DFT results

## trigonal Ga4S3Se [P3m1, #156]
PET-OMAD-S+D3(BJ) (machine-learned potential) results
V/N: 20.9 A^3/atom

## orthorhombic Cs3Fe2O4 [Cmcm, #63]
PBE+U results
unit-cell parameter a: 6.611 Å
unit cell dimension b: 10.62 Å
length of lattice vector c: 11.48 Å

## monoclinic HgSeSnTe [Pm, #6], +1.6% biaxial strain in the (100) plane
rVV10 results
theoretical electronic band gap: 0.00 eV

## orthorhombic BaHfO6SrTi [Pmmm, #47], +1.5% uniaxial strain along [001]
PBEsol results
V/N: 13.2 A^3/atom

## tetragonal LaMnZn2 [P4/mmm, #123], spins ferromagnetic
PBE results
V/N: 19.6 A^3/atom

## rhombohedral InSbSe3 [R3m, #160], +1.5% biaxial strain in the (0001) plane, other dimensions held
LDA results
theoretical electronic band gap: 0.35 eV
experimental value: unstrained InSbSe3 (Pnma): band gap = 0.92 eV (optical measurement)

## hexagonal CuF [P6_3mc, #186]
PET-OMAD-S (machine-learned potential) results
wavenumber of the lowest-lying optical phonon at the Brillouin zone centre (negative if imaginary): -48.87 cm⁻¹

## orthorhombic AsBrSn2 [Amm2, #38], at 1.5 GPa
rVV10 results
unit-cell parameter a: 4.276 Å
unit cell dimension b: 4.359 Å
length of lattice vector c: 12.02 Å
theoretical density: 5.815 g/cm³
mean nearest-neighbour (NN) spacing: 2.859 Å

## S3SeW2, 2D form, +1% uniaxial strain along a shortest lattice vector
vdW-DF-cx results
remark: doubtful
ionization potential: 5.45 eV

## tetragonal Cl6InLiRb2 [P4/mmm, #123]
PET-OMat-S (machine-learned potential) results
elastic constant C44: 6.32 GPa

## tetragonal Hg5S2Se2Te [I-4m2, #119], Imm2 order with 57% unlike pairs
TPSS results
remark: doubtful: it includes the strain energy of another functional's geometry
energy measured from that of the Imm2 ordering with an unlike-pair fraction of 29%: -1.043 meV atom⁻¹

## SiSn [Cm], +4.5% shear strain between [100] and [010]
PBEsol results
mean nearest-neighbour (NN) spacing: 2.499 Å
minimum distance from Sn to its nearest neighbors: 2.533 Å
longest Sn bond length in the first coordination shell: 2.811 Å

## trigonal Si5Sn [P-3m1, #164], on the lattice of GeSi5
PBEsol results
density of electronic states g(E) within roughly 0.4 eV on either side of the Fermi level: 0.113 states/eV per atom

## trigonal GeO8Si2Zr [P3, #143], at 8 GPa
GLLB-SC results
theoretical direct band gap: 8.546 eV

## trigonal C5Si4Ta [P3m1, #156], +1.5% biaxial strain in the (0001) plane, other dimensions held
r2SCAN results
mean nearest-neighbour (NN) spacing: 1.930 Å
minimum distance from Ta to its nearest neighbors: 2.044 Å
longest Ta bond length in the first coordination shell: 2.165 Å

## trigonal Ga2Ge2S5 [P-3m1, #164]
LDA results
remark: doubtful: it includes the strain energy of another functional's geometry
formation enthalpy: -0.52 eV per atom

## rhombohedral Al2BiP [R-3m, #166], on the lattice of Al2PSb
PBEsol results
remark: without LO-TO splitting
highest-frequency Γ mode without LO–TO splitting: 304 cm⁻¹

## monoclinic I2O5 [P2_1/c, #14], +3% biaxial strain in the (010) plane
r2SCAN results
unit-cell parameter a: 11.37 Å
unit cell dimension b: 4.971 Å
length of lattice vector c: 8.482 Å
theoretical density: 4.844 g/cm³
mean nearest-neighbour (NN) spacing: 1.814 Å
minimum distance from O to its nearest neighbors: 1.774 Å
experimental value: I2O5 (P21/c): a = 11.036, b = 5.063, c = 8.135 Å (diffraction, on the paper's own axes); unstrained I2O5 (P21/c): density = 5.08 g/cm³

## Se2Ta, 2D form, +0.75% uniaxial strain along a shortest lattice vector
PBEsol results
vacuum work function: 5.50 eV

## hexagonal BeEr3S7V [P6_3, #173]
PBE results
formation enthalpy: -1.90 eV per atom

## trigonal Mo4S5Se3 [P3m1, #156]
rev-vdW-DF2 results
remark: doubtful: the gap is so narrow that the bands may be crossed or inverted
theoretical direct band gap: 0.624 eV

## GeSiO4 [P321], at 9 GPa
PBEsol results
theoretical direct band gap: 4.304 eV

## Mn2SeTe [Cm]
HSEsol results
theoretical electronic band gap: 2.28 eV
experimental value: Mn2SeTe (alloy, P63mc): band gap = 2.7 eV (film, UV-visible optical transmission)

## TaSTe [P-6m2]
PBE results
Fermi-level density of states: 1.426 states/eV per atom